Ni
functional: GGA-PBE
density of states within about 0.4 eV of the Fermi level: 1.490 states/eV per atom
spin polarisation near the Fermi level: -66.21 %
largest spin moment on one atom: 0.665 μB
observed: ordered moment = 0.62 μB (for Ni, neutron scattering)

monoclinic Mo3WS2Se6 (space group Cm), Cr dopant on a Mo site (site 1 of 3), on 1 of 6 sublattice sites
functional: r2SCAN+rVV10
remark: doubtful: it includes the strain energy of another functional's geometry
substitution energy: 1.14 eV

tetragonal ordered Ge2.5Si0.5N4 (space group I-4), neutral N interstitial, 28-atom host supercell
functional: GGA-PBEsol
net spin moment of the cell: 1 μB
largest spin moment on one atom: 0.194 μB

Mg3ZnO4 (space group P4/mmm), (110) surface, 4.3 Å film
functional: HSE
theoretical band gap: 3.75 eV